{"compound": "Ag4Zn3", "space_group": "I4/mmm, no. 139", "system": "(105) face", "method": "r²SCAN", "workfunction [eV]": 4.44}
{"compound": "AsHgI6Rb2", "space_group": "Fm-3m, no. 225", "system": "(110) face", "method": "r2SCAN+rVV10", "workfunction [eV]": 4.97}
{"compound": "NaGd2Te3", "space_group": "Immm", "system": "(011) surface", "method": "r²SCAN", "workfunction [eV]": 2.62}
{"compound": "Ni7PtSi8", "space_group": "P-1, no. 2", "system": "(20-1) face, no spin", "method": "r²SCAN", "workfunction [eV]": 4.97}
{"compound": "perovskite IrO3Sr", "space_group": "Pnma, no. 62", "system": "(121) face", "method": "r²SCAN", "workfunction [eV]": 4.81, "observed": "IrO3Sr (orthorhombic perovskite, Pnma): work function 5.3 eV (film, XPS secondary electron cut-off)"}
{"compound": "GeInPd4", "space_group": "Pnma, no. 62", "system": "(110) face", "method": "r²SCAN", "workfunction [eV]": 4.54}
{"compound": "Sc3IrAl3Ge2", "space_group": "P-62m", "system": "(10-10) surface", "method": "r²SCAN", "workfunction [eV]": 3.48}
{"compound": "A15 GaNb3", "system": "(111) face", "method": "r²SCAN", "workfunction [eV]": 3.86}
{"compound": "C2Hf2Zr", "space_group": "R-3m, no. 166", "system": "(0001) face", "method": "r²SCAN", "workfunction [eV]": 4.74}
{"compound": "CsCl-type CaTl", "space_group": "Pm-3m", "system": "(211) surface", "method": "r2SCAN+rVV10", "workfunction [eV]": 3.17}
{"compound": "half-Heusler FeSbTi", "system": "(210) face", "method": "r2SCAN+rVV10", "workfunction [eV]": 3.96}
{"compound": "AgAl2Sc", "space_group": "Pnma, no. 62", "system": "(001) face", "method": "r²SCAN", "workfunction [eV]": 3.70}
{"compound": "Pd2Th5", "space_group": "C2/c, no. 15", "system": "(11-1) face", "method": "r²SCAN", "workfunction [eV]": 3.29}
{"compound": "GaSSc3", "space_group": "Pnma, no. 62", "system": "(110) face", "method": "r²SCAN", "workfunction [eV]": 3.21}
{"compound": "Nb4RuTa4", "space_group": "I4/mmm, no. 139", "system": "(332) face", "method": "r2SCAN+rVV10", "workfunction [eV]": 3.93}
{"compound": "NaIn2Ga", "space_group": "P4/mmm", "system": "(112) surface", "method": "r2SCAN+rVV10", "workfunction [eV]": 3.31}
{"compound": "C15 Bi2Rb", "system": "(110) face", "method": "r2SCAN+rVV10", "workfunction [eV]": 3.24}
{"compound": "Mn2Pd6Cu", "space_group": "P42/mnm", "system": "(301) surface", "method": "r2SCAN+rVV10", "workfunction [eV]": 4.87}
{"compound": "Al4NiSr", "space_group": "Cmcm, no. 63", "system": "(010) face, no spin", "method": "r²SCAN", "workfunction [eV]": 3.95}
{"compound": "PtSr2Zn3", "space_group": "Fmmm, no. 69", "system": "(102) face", "method": "r²SCAN", "workfunction [eV]": 3.11}
{"compound": "SY2", "space_group": "P4/nmm, no. 129", "system": "(101) face", "method": "r²SCAN", "workfunction [eV]": 3.36}
{"compound": "Sr2Rh3Zn", "space_group": "R-3m", "system": "(0001) surface", "method": "r²SCAN", "workfunction [eV]": 2.12}
{"compound": "Cd6Nd", "space_group": "P4/mmm, no. 123", "system": "(001) face", "method": "r²SCAN", "workfunction [eV]": 3.39}
{"compound": "AlTc2", "space_group": "I4/mmm, no. 139", "system": "(110) face", "method": "r²SCAN", "workfunction [eV]": 4.68}
{"compound": "V3Zn", "space_group": "Pm-3n", "system": "(111) surface", "method": "r²SCAN", "workfunction [eV]": 4.02}
{"compound": "ThMg", "space_group": "P4/nmm", "system": "(103) surface", "method": "PBEsol", "workfunction [eV]": 3.60}
{"compound": "Tc5Si3", "space_group": "I4/mcm", "system": "(111) surface", "method": "r²SCAN", "workfunction [eV]": 4.62}
{"compound": "Pd2Ta3", "space_group": "I4/mmm, no. 139", "system": "(001) face", "method": "r2SCAN+rVV10", "workfunction [eV]": 4.54}
{"compound": "SSe2Y3", "space_group": "Immm, no. 71", "system": "(105) face", "method": "r2SCAN+rVV10", "workfunction [eV]": 2.54}
{"compound": "Mg3Pd", "space_group": "P6_3/mmc, no. 194", "system": "(11-20) face", "method": "r²SCAN", "workfunction [eV]": 3.90}
{"compound": "Hf2NZnZr", "space_group": "Cmcm, no. 63", "system": "(011) face", "method": "r²SCAN", "workfunction [eV]": 3.67}
{"compound": "Co3Fe2Ga", "space_group": "P-3m1, no. 164", "system": "(11-20) face", "method": "r²SCAN", "workfunction [eV]": 4.78}